ZrTaFe2 (P4/mmm)
functional: LDA
remark: doubtful: it includes the strain energy of another functional's geometry
E_form: -0.23 eV atom⁻¹

tetragonal Ta3CuZn2 (P4/mmm)
functional: PBEsol+SOC
average DOS within approximately ±0.2 eV of the Fermi level: 0.565 states/eV per atom

rhombohedral Rb2K2BeAsP (R3m), -3% [11-20] uniaxial strain
functional: r2SCAN
softest optical mode frequency at q = 0 (negative if unstable): 38.38 cm-1
mean clamped-ion dielectric constant: 4.121
long-wavelength index of refraction (isotropic average): 2.030

monoclinic Ba4Y3LuO10 (Cm), (010)-plane biaxial strain: -3%
functional: PBEsol
atomic volume: 17.4 A^3/atom

tetragonal LaTiPt2Ga (I-4m2)
functional: PET-MAD-S 1.6 (machine-learned potential)
softest optical mode frequency at q = 0 (negative if unstable): 84.56 cm-1

WMoSn (I4/mmm), -0.5% biaxial strain in the (001) plane
functional: PBEsol
softest optical mode frequency at q = 0 (negative if unstable): 63.47 cm-1

NbP (R3m), on the lattice of ZrP
functional: r2SCAN
nearest-neighbor distance averaged over all atoms: 2.638 Å
Nb-site bond length averaged over the 6 nearest neighbours: 2.657 Å

tetragonal Mg4La5Y3 (I4/mmm)
functional: PBEsol
longitudinal wave velocity of the polycrystalline aggregate: 3.689 km s⁻¹
polycrystalline transverse sound velocity: 2.179 km s⁻¹
Debye temperature from elastic constants: 231.4 K

rhombohedral In3Al2P2Sb3 (R3m), -1.5% [1-100] uniaxial strain
functional: r2SCAN
computed E_gap: 0.00 eV

rhombohedral LiCaTeI (R3m)
functional: LDA
C11: 24.66 GPa
C12: 20.18 GPa
C13: 19.18 GPa
C33: 27.85 GPa
C44: 1.49 GPa

monoclinic Hg2Mg3ZnS6 (Cm)
functional: MACE-MPA-0 (machine-learned potential)
VRH shear modulus G: 18.81 GPa
isotropic Young's modulus in the Voigt–Reuss–Hill (VRH) scheme: 50.72 GPa
max. Γ phonon freq. (computed cell): 329.7 cm-1
ΔE_mix vs. R3m HgZn2S3 and R3m HgMg2S3: 2.652 meV atom⁻¹
polycrystalline Poisson's ratio ν (Hill average): 0.348
longitudinal wave velocity of the polycrystalline aggregate: 4.370 km s⁻¹

HfTiO4 (P2/c), on the lattice of HfZrO4
functional: HSE06+BSE
binding energy of the lowest Q = 0 exciton: 0.562 eV
first bright exciton energy EX: 3.643 eV
RI at 589 nm (incl. excitons): 2.359
experimental value: HfTiO4 (orthorhombic, Pbcn): refractive index 2.2 (film, at 550 nm, annealed, XPS Hf:Ti 0.38:0.62)

triclinic Si2Sb2Te5Se (P1)
functional: optPBE-vdW
harmonic mean of the directional hole effective masses: 0.655 m_e
max. Γ phonon freq. (computed cell): 478.5 cm-1
ΔE_mix vs. R-3 SiSbTe3 and R-3 SiSbSe3: 2.858 meV atom⁻¹

Ti10AlGa (C2/m)
functional: PET-OMat-S (machine-learned potential)
E_form: -0.18 eV atom⁻¹

trigonal RbLiCdO2 (P3m1)
functional: MVS
harmonic mean of the directional hole effective masses: 1.185 m_e

orthorhombic LaGaSe2 (Pmn21)
functional: PET-OMat-S (machine-learned potential)
atomic volume: 25.3 A^3/atom

Th2NPO (P3m1)
functional: SevenNet-0 (machine-learned potential)
E_form: -2.37 eV atom⁻¹

VO (P4/nmm)
functional: PBEsol
atomic volume: 8.7 A^3/atom
experimental value: VO (Fm-3m): volume 8.57 Å³/atom (diffraction)

trigonal C4VMo7 (P3m1)
functional: PET-OMat-S (machine-learned potential)
VRH shear modulus G: 133.1 GPa
isotropic Young's modulus in the Voigt–Reuss–Hill (VRH) scheme: 338.3 GPa
max. Γ phonon freq. (computed cell): 677.5 cm-1
ΔE_mix vs. P-3m1 CV2 and P-3m1 CMo2: -9.511 meV atom⁻¹
polycrystalline Poisson's ratio ν (Hill average): 0.271
longitudinal wave velocity of the polycrystalline aggregate: 7.015 km s⁻¹

orthorhombic Zr3MoCN3 (Amm2)
functional: HSE12s+SOC
computed E_gap: 0.00 eV

rhombohedral PdNiO2 (R-3m), (0001)-plane biaxial strain: -0.5%
functional: HSE06
softest optical mode frequency at q = 0 (negative if unstable): -238.7 cm-1

MgHg2Cd3S3Te3 (P31m)
functional: LDA
atomic volume: 28.1 A^3/atom

tetragonal Mg3Pt2Ag (P4/mmm)
functional: BEEF-vdW
atomic volume: 17.1 A^3/atom

cubic LaInF6 (Fm-3m), (001)-plane biaxial strain: +2%
functional: DSH+SOC
computed minimum direct band gap: 12.54 eV